Computed values

Calculations on R-3m Pt3Te4(0001) on R-3m KLuS2(0001) with r2SCAN+rVV10 with HSE06 band edges (remark: this method failed a lab check: a barrier's change between two metals on one substrate) yield an electron Schottky barrier of 3.06 eV and a hole Schottky barrier of 0.223 eV.
With r2SCAN+rVV10, we obtain for Bi₂Al₄O₉(010) grown on tetragonal BaTiO₃(110), fit 3 a work of interfacial separation of 0.492 J m-2, a smallest cross-interface atomic separation of 2.23 angstrom and an interfacial dipole energy of -0.711 eV.
Measurements on Mo2B (I4/mcm) find a bulk modulus of 310 GPa (powder, XRD in a diamond anvil cell to 40 GPa). With r2SCAN, we obtain for CuAl2-type Mo₂B a bulk modulus K of 305 GPa.
Calculations on the GeSn (Sn fraction 0.09375)/Ge heterojunction, (110) orientation, at the in-plane lattice constant of Si₀.₂₁₈₇₅Ge₀.₇₈₁₂₅ with HSE06+SOC yield a conduction-band offset (Ge minus Ge₀.₉₀₆₂₅Sn₀.₀₉₃₇₅) of 0.174 eV, a valence-band offset (Ge₀.₉₀₆₂₅Sn₀.₀₉₃₇₅ minus Ge) of 0.214 eV, a computed band gap Eg of Ge₀.₉₀₆₂₅Sn₀.₀₉₃₇₅ of 0.265 eV and a computed band gap Eg of Ge of 0.654 eV.
Calculations on Nb(110) on N-ended Ta2N(−12−11) (ε-Fe2N structure) with r2SCAN+rVV10 yield a work of separation (WoS) of 4.28 J m-2, a Wad (capped at 2γ_metal) of 4.28 J m-2, a Young–Dupré contact angle of 43.3 degrees and a vertical distance across the interface of 1.25 angstrom.
With r2SCAN+rVV10, we obtain for R-3m Ba3V2O8(0001) on Pbcn MgNb2O6(100) a work of interfacial separation of 1.69 J m-2, a smallest cross-interface atomic separation of 1.99 angstrom and an interfacial dipole energy of -1.27 eV.
With r2SCAN+rVV10 with HSE06 band edges, we obtain for a Mo(100) contact to single-layer PtS₂ (remark: the sheet didn't stay whole; this method failed a lab check: a barrier's change between two contacts, against spectra) an electron Schottky barrier of 1.57 eV and a hole Schottky barrier of 1.08 eV.
With r2SCAN+rVV10, we obtain for Ta₂Ni(101) grown on HoS(100) a work of interfacial separation of 2.52 J m-2, a smallest cross-interface atomic separation of 2.50 angstrom and a Φ(Ta₂Ni) − Φ(HoS) of 2.05 eV.
With r2SCAN+rVV10, we obtain for As(0001) grown on MgGeP₂(101), fit 2 (remark: this method failed a lab check: work of separation) a work of interfacial separation of 0.510 J m-2.
Calculations on VN(100) grown on ZrSi₂(010) with r2SCAN+rVV10 yield a work of interfacial separation of 2.40 J m-2 and a smallest cross-interface atomic separation of 2.17 angstrom.
Calculations on an AlIr/SiO₂ stack with r2SCAN with HSE06 band edges (remark: a learned potential made the glass; doubtful) yield a hole Schottky barrier of 5.09 eV.
With a dielectric-dependent hybrid+SOC, we obtain for the β-(Al₀.₃₇₅Ga₀.₆₂₅)₂O₃/β-(Al₀.₁₂₅Ga₀.₈₇₅)₂O₃ heterojunction, (−201) orientation, at the in-plane lattice constant of β-Ga₂O₃ a conduction-band offset (β-(Al0.125Ga0.875)2O3 minus β-(Al0.375Ga0.625)2O3) of -0.402 eV, a computed band gap Eg of β-(Al0.375Ga0.625)2O3 of 5.73 eV and a computed band gap Eg of β-(Al0.125Ga0.875)2O3 of 5.25 eV.